Formula, Symmetry, experiment, Method, Result
Ge2SiAs3, C2/m, -, r2SCAN+rVV10, ⟨q_Bader⟩(Ge) 0.27 e; ⟨q_Bader⟩(Si) 0.88 e; ⟨q_Bader⟩(As) -0.47 e
phosgenite (lead carbonate chloride), -, volume = 18.48 Å³/atom (diffraction), r2SCAN, cell volume per atom 19 Å3/atom